Formula & Symmetry & System & Functional & Remark & Result & lab value \\
\hline
W2N (ditungsten nitride) & No. 194 & - & PBEsol & - & bulk resistivity at room temperature 21.8 micro-ohm cm & W2N (β, Fm-3m): resistivity 71 μΩ cm (298 K) \\
GaTaTiW & No. 216 & - & LDA & doubtful: the average over energy may be far from the value at the Fermi level itself, and can even change the other way & electronic DOS in a window of about ±0.2 eV centered on the Fermi energy 0.381 states/eV per atom & - \\
GeSnV6 & No. 200 & - & LDA & - & computed band gap 0.00 eV & - \\
LaGeAl & P63/mmc & - & HSE06 & - & volume 23.4 Å³/atom & LaGeAl (I41md): volume 23.23 Å³/atom (diffraction) \\
AlAs3GaIn & No. 20 & - & r2SCAN & - & computed E_g^dir 1.101 eV & - \\
Ge2Si & P-3m1 & +1.5% biaxial strain in the (0001) plane & HSE06 & - & computed band gap 0.88 eV & - \\
EuGe4Ir4Sr & No. 65 & - & PBEsol & - & volume 18.2 Å³/atom & - \\
α-selenium(IV) oxide & - & -1% equibiaxial strain in (001) & HSE06+D3(BJ) & - & computed E_g^dir 5.425 eV; energy relative to the unstrained structure 0.571 meV/atom; mean in-plane stress (negative in compression) -0.664 GPa & - \\
AlCd2O2P & No. 36 & - & MACE-MPA-0 (machine-learned potential) & - & polycrystalline shear modulus in the Voigt-Reuss-Hill approximation 21.13 GPa; Hill-averaged Young's modulus 58.92 GPa; highest zone-center phonon frequency of the computed cell 629.2 cm-1; VRH Poisson's ratio 0.395; polycrystalline longitudinal sound velocity 4.912 km s⁻¹; shear sound speed (polycrystalline) 2.051 km s⁻¹ & - \\
NiRu2 & No. 164 & +1.6% equibiaxial strain in (0001) & HISS & - & computed band gap 0.00 eV & - \\
AlO6Sr2V & No. 225 & - & PET-MAD-S 1.6 (machine-learned potential) & - & polycrystalline longitudinal sound velocity 8.162 km s⁻¹; shear sound speed (polycrystalline) 4.889 km s⁻¹; Θ_D (elastic) 725.7 K & - \\
MgSnO3 (magnesium metastannate) & No. 11 & -1.6% strain applied along the [010] axis & PBEsol & - & lowest zone-center optical phonon frequency (negative if imaginary) 90.30 cm-1 & - \\